Calculations on Se substituting for N (site 3 of 3) in Y2C3N6 in C2/m (1 in 18) with PBE0 yield a theoretical width of the largest electronic gap close to E$_F$ of 2.567 eV, a theoretical E$_{gap}$ (HOMO-LUMO) of 2.567 eV, a net spin magnetization integrated over the cell of 1 μ_B and a maximum site-projected spin moment of 0.123 μ_B.
With HSE06, we obtain for a neutral Br monovacancy (V$_\text{Br}$) in rhombohedral KNaHg$_2$Br$_6$ in R$\bar{3}$ (supercell size: 40 atoms) a theoretical width of the largest electronic gap close to E$_F$ of 1.599 eV, a theoretical E$_{gap}$ (HOMO-LUMO) of 1.028 eV, a net spin magnetization integrated over the cell of 1 μ_B and a maximum site-projected spin moment of 0.407 μ_B.
With mBEEF, we obtain for Ge substituting for Sb in ScSbO4 in I41md (1 in 4) a theoretical width of the largest electronic gap close to E$_F$ of 1.839 eV and a theoretical E$_{gap}$ (HOMO-LUMO) of 0.000 eV.
With HSE06, we obtain for monoclinic SnGe$_3$Si$_2$N$_8$ in C2/m a theoretical width of the largest electronic gap close to E$_F$ of 3.034 eV and a theoretical E$_{gap}$ (HOMO-LUMO) of 3.034 eV.
With PBEsol, we obtain for Si substituting for Ge in Ca2GeS4 in Ama2 (1 in 4) a theoretical width of the largest electronic gap close to E$_F$ of 2.450 eV and a theoretical E$_{gap}$ (HOMO-LUMO) of 2.450 eV.
With HSE06, we obtain for neutral O in an interstitial position (O$_\text{i}$) in rhombohedral In$_6$GaPAs$_6$ in R3m (supercell size: 42 atoms) a theoretical width of the largest electronic gap close to E$_F$ of 0.340 eV and a theoretical E$_{gap}$ (HOMO-LUMO) of 0.340 eV.
Calculations on neutral F in an interstitial position (F$_\text{i}$) in orthorhombic BaUO$_4$ in Pbcm (supercell size: 24 atoms) with r2SCAN yield a theoretical width of the largest electronic gap close to E$_F$ of 1.280 eV and a theoretical E$_{gap}$ (HOMO-LUMO) of 0.802 eV.
With HSE06, we obtain for a neutral O monovacancy (V$_\text{O}$) (next to 1 Si) in monoclinic Cd$_4$GeSiO$_8$ in P2/m (supercell size: 28 atoms) a theoretical width of the largest electronic gap close to E$_F$ of 1.126 eV and a theoretical E$_{gap}$ (HOMO-LUMO) of 0.632 eV.
With HSE06, we obtain for As substituting for Sc in Sc4C3 in I-43d (1 in 16) a theoretical width of the largest electronic gap close to E$_F$ of 1.264 eV and a theoretical E$_{gap}$ (HOMO-LUMO) of 1.264 eV.
Calculations on Zn replacing In (Zn$_\text{In}$) in rhombohedral InFeB$_2$O$_6$ in R$\bar{3}$ (1/4 substitution) with PBEsol (remark: not the ground state) yield a theoretical width of the largest electronic gap close to E$_F$ of 0.359 eV and a theoretical E$_{gap}$ (HOMO-LUMO) of 0.000 eV.
With BEEF-vdW, we obtain for spinel ZnGa$_2$O$_4$ a theoretical width of the largest electronic gap close to E$_F$ of 2.753 eV and a theoretical E$_{gap}$ (HOMO-LUMO) of 2.753 eV.
Calculations on a neutral O monovacancy (V$_\text{O}$) (site 4 of 4) in triclinic CaB$_2$O$_4$ in P1 (supercell size: 28 atoms) with SCAN yield a theoretical width of the largest electronic gap close to E$_F$ of 4.099 eV and a theoretical E$_{gap}$ (HOMO-LUMO) of 4.099 eV.
With r²SCAN+rVV10, we obtain for neutral Cd on the S site (Cd$_\text{S}$) in tetragonal MgCdS$_2$ in P$\bar{4}$m2 (supercell size: 32 atoms) a theoretical width of the largest electronic gap close to E$_F$ of 2.284 eV and a theoretical E$_{gap}$ (HOMO-LUMO) of 0.321 eV.
Calculations on Ge substituting for As in KNa2AsI6 in R3 (1 in 4) with r2SCAN yield a theoretical width of the largest electronic gap close to E$_F$ of 2.108 eV and a theoretical E$_{gap}$ (HOMO-LUMO) of 0.302 eV.
Calculations on Br substituting for F in PdPbF6 in R-3 (1 in 24) with HSE06 yield a theoretical width of the largest electronic gap close to E$_F$ of 2.891 eV and a theoretical E$_{gap}$ (HOMO-LUMO) of 2.891 eV.
Calculations on neutral Al on the In site (Al$_\text{In}$) in orthorhombic InAl$_3$P$_2$Sb$_2$ in Cmm2 (supercell size: 32 atoms) with PBEsol yield a theoretical width of the largest electronic gap close to E$_F$ of 0.480 eV and a theoretical E$_{gap}$ (HOMO-LUMO) of 0.480 eV.
With r2SCAN, we obtain for tetragonal GeO$_2$ in I$\bar{4}$2d a theoretical width of the largest electronic gap close to E$_F$ of 4.454 eV and a theoretical E$_{gap}$ (HOMO-LUMO) of 4.454 eV. In the lab, GeO2 (rutile, P42/mnm) shows a band gap of 4.68 eV (10 K, optical absorption).
With HSE06, we obtain for N replacing O (N$_\text{O}$) (site 5 of 5) in monoclinic Lu$_2$Si$_2$O$_7$ in P2$_1$/m (1/28 substitution) a theoretical width of the largest electronic gap close to E$_F$ of 3.038 eV, a theoretical E$_{gap}$ (HOMO-LUMO) of 2.845 eV, a net spin magnetization integrated over the cell of 1 μ_B and a maximum site-projected spin moment of 0.596 μ_B. When undoped Lu2Si2O7 (C2/m) is measured, the optical gap is 7.15 eV (10 K, exciton peak in synchrotron VUV luminescence excitation).
With evGW@r²SCAN, we obtain for orthorhombic YTiNO$_2$ in I2$_1$2$_1$2$_1$ a theoretical width of the largest electronic gap close to E$_F$ of 2.548 eV and a theoretical E$_{gap}$ (HOMO-LUMO) of 2.548 eV.
With HSEsol, we obtain for Ga replacing Hg (Ga$_\text{Hg}$) in monoclinic Cu$_2$HgGeS$_3$Se in Cm (1/4 substitution) a theoretical width of the largest electronic gap close to E$_F$ of 0.575 eV and a theoretical E$_{gap}$ (HOMO-LUMO) of 0.000 eV.
Calculations on orthorhombic Mg$_2$GeO$_4$ in Imma with AM05 yield a theoretical width of the largest electronic gap close to E$_F$ of 3.092 eV and a theoretical E$_{gap}$ (HOMO-LUMO) of 3.092 eV. Experimentally, Mg2GeO4 (spinel, Fd-3m) has an optical gap of 5.1 eV (film, spectroscopic ellipsometry).
With r²SCAN+D3(BJ), we obtain for a neutral Al vacancy in GaAlS3 in Cmc21 (30-atom cell) a theoretical width of the largest electronic gap close to E$_F$ of 2.508 eV and a theoretical E$_{gap}$ (HOMO-LUMO) of 0.000 eV.
Calculations on Co substituting for P in AgCu2PS4 in Pmn21 (1 in 4) with ωB97X (remark: doubtful) yield a theoretical width of the largest electronic gap close to E$_F$ of 4.963 eV.
Calculations on a sheet of CuF3 with HISS yield a theoretical width of the largest electronic gap close to E$_F$ of 4.604 eV, a theoretical E$_{gap}$ (HOMO-LUMO) of 4.604 eV and a maximum site-projected spin moment of 1.336 μ_B.
Calculations on Lu replacing W (Lu$_\text{W}$) in wolframite-type ZnWO$_4$ (1/4 substitution) with r²SCAN+D3(BJ) yield a theoretical width of the largest electronic gap close to E$_F$ of 2.569 eV and a theoretical E$_{gap}$ (HOMO-LUMO) of 0.000 eV.
Calculations on MgPb3Sn2Te6 in P-1 with DD-r²SCANH+SOC yield a theoretical width of the largest electronic gap close to E$_F$ of 0.347 eV and a theoretical E$_{gap}$ (HOMO-LUMO) of 0.347 eV.
With r²SCANh, we obtain for monoclinic AlNbO$_4$ in C2/m a theoretical width of the largest electronic gap close to E$_F$ of 4.992 eV and a theoretical E$_{gap}$ (HOMO-LUMO) of 4.992 eV.
Calculations on a neutral H interstitial in CaGa2O4 in Fd-3m (28-atom cell) with r2SCAN (remark: doubtful: the cells may differ in a second way, such as a distortion that only some of them made, so their differences needn't come from the stated change) yield a theoretical width of the largest electronic gap close to E$_F$ of 2.867 eV and a theoretical E$_{gap}$ (HOMO-LUMO) of 0.000 eV.
With revM11, we obtain for rhombohedral RbNaHg$_2$Br$_6$ in R$\bar{3}$ a theoretical width of the largest electronic gap close to E$_F$ of 7.682 eV and a theoretical E$_{gap}$ (HOMO-LUMO) of 7.682 eV.
Calculations on Ga replacing Al (Ga$_\text{Al}$) in orthorhombic MgAlNO in Pca2$_1$ (12.5% Ga doping) with HSE06 yield a theoretical width of the largest electronic gap close to E$_F$ of 4.226 eV and a theoretical E$_{gap}$ (HOMO-LUMO) of 4.226 eV.
Calculations on substitutional Sn on the Ge site (SnGe) in Li2ZnGeS4 in Pc (1/4 substitution) with r2SCAN yield a theoretical width of the largest electronic gap close to E$_F$ of 3.100 eV and a theoretical E$_{gap}$ (HOMO-LUMO) of 3.100 eV. When undoped Li2ZnGeS4 (β, monoclinic, Pc) is measured, the band gap is 3.49 eV.
Calculations on Cd substituting for In (site 1 of 2) in ZnIn2GeO6 in R3 (1 in 8) with TM yield a theoretical width of the largest electronic gap close to E$_F$ of 1.407 eV and a theoretical E$_{gap}$ (HOMO-LUMO) of 0.000 eV.